Calculated properties

Calculations on Nb2Mo2Se5Te3 [P3m1] with HSE06 hybrid DFT yield a calculated bandgap of 0.00 eV.
With GW (G₀W₀@HSE06), we obtain for anatase (TiO2) a calculated bandgap of 4.03 eV. As measured, it has a band gap of 3.2 eV (anatase, bulk value).
With DD-PBE0, we obtain for O2 Sn1 [I-4, #82] a calculated bandgap of 6.02 eV. In the lab, O2 Sn1 (P42/mnm) shows a band gap of 3.6 eV (300 K, optical).
With DFT-LDA, we obtain for H1 Rb1 S1 [Cmcm, #63] a calculated bandgap of 2.88 eV.
With GW (G₀W₀@r²SCAN), we obtain for Cd3 Mg1 S3 Te1 [R3m, #160] a calculated bandgap of 2.26 eV.
With r2SCAN meta-GGA, we obtain for Nb1 Ni2 [Immm, #71] (+3.6% biaxial (001) strain at constant perpendicular cell length) a calculated bandgap of 0.00 eV.
Calculations on Al3 As1 N1 P1 [Imm2, #44] (+1% axial strain in the [010] direction) with vdW-DF-C09 yield a calculated bandgap of 0.49 eV.
Calculations on Bi4 Ir4 S1 Se3 [R3, #146] with WC yield a calculated bandgap of 0.59 eV.